Computed values

r2SCAN meta-GGA predicts that Pb$_{4}$ZnTe$_{5}$ (C2/m, no. 12) has an energy of formation of -0.42 eV per atom.
r2SCAN+rVV10 gives Ti$_{2}$VSn (P4$_{2}$/mmc, no. 131) a volume of 17.1 Å³ per atom.
As measured, SrSnO3 (Pnma) has a volume of 13.07 Å³/atom (diffraction). r2SCAN meta-GGA gives cubic SrSnO$_{3}$ a volume of 13.5 Å³ per atom.
HSE06 hybrid DFT predicts that Al2ZnSnN4 (Pm) has a mean electron mass of 0.22 electron masses.
r2SCAN meta-GGA gives ScSiGe (Cmcm) (on the lattice of ScAlGe) a mean distance to the nearest neighbour of 2.752 Å and a mean distance from the Si site to its 12 nearest neighbours of 2.939 Å.
DFT (PBEsol) gives Hf$_{2}$MoCo$_{6}$Al$_{3}$ (P4/mmm, no. 123) (+1.2% biaxial strain in the (001) plane) a lattice constant a of 3.020 Å, a lattice constant c of 17.28 Å, a density of 9.350 g/cm³, a mean distance to the nearest neighbour of 2.560 Å, a shortest distance from Mo to its first shell of neighbours of 2.567 Å and a longest distance from Mo to its first shell of neighbours of 3.020 Å.
HSE06 hybrid DFT gives InAl$_{4}$N$_{2}$P$_{3}$ (R3m, no. 160) (+1% biaxial strain in the (0001) plane) a strain normal to the (0001) plane of -0.562 %.
r2SCAN meta-GGA gives Ti$_{2}$SiMoC$_{4}$ (P3m1, no. 156) a lattice constant a of 3.231 Å, a lattice constant c of 21.84 Å, a density of 4.504 g/cm³, a mean distance to the nearest neighbour of 1.969 Å, a shortest distance from Mo to its first shell of neighbours of 1.947 Å and a longest distance from Mo to its first shell of neighbours of 2.074 Å.
DFT (PBEsol) predicts that W$_{2}$Ru$_{4}$IrPt (C2, no. 5) (Amm2 order) has a density of states within about 0.4 eV of the Fermi level of 0.551 states/eV per atom.
EV93 predicts that CdHgZn2S4 (I-42m) has a hole mass (harmonic mean over directions) of 0.386 m_e.
PBEsol+SOC gives MgCo$_{2}$Sn (P4/mmm, no. 123) a density of states within about 0.2 eV of the Fermi level of 0.556 states/eV per atom.
DFT (PBEsol) predicts that TaCo$_{4}$Si$_{5}$ (P4/mmm, no. 123) has a lowest optical phonon at the zone centre (negative if imaginary) of 68.76 cm⁻¹.
r2SCAN meta-GGA gives C10H6P4O4 (Fmmm) (remark: doubtful: it includes the strain energy of another functional's geometry) an energy of formation of -0.21 eV per atom.
rVV10 gives Pb$_{4}$Sb$_{6}$S$_{13}$ (P1, no. 1) (at 1 GPa) a hole mass (harmonic mean over directions) of 1.289 m_e.
MACE-MPA-0 (machine-learned potential) gives Hf$_{2}$W$_{2}$N$_{3}$ (Imm2, no. 44) (remark: without LO-TO splitting) a top optical phonon of 501 cm⁻¹.
rVV10 gives C4HAs5 (P21/c) (remark: without LO-TO splitting) a top optical phonon of 3006 cm⁻¹.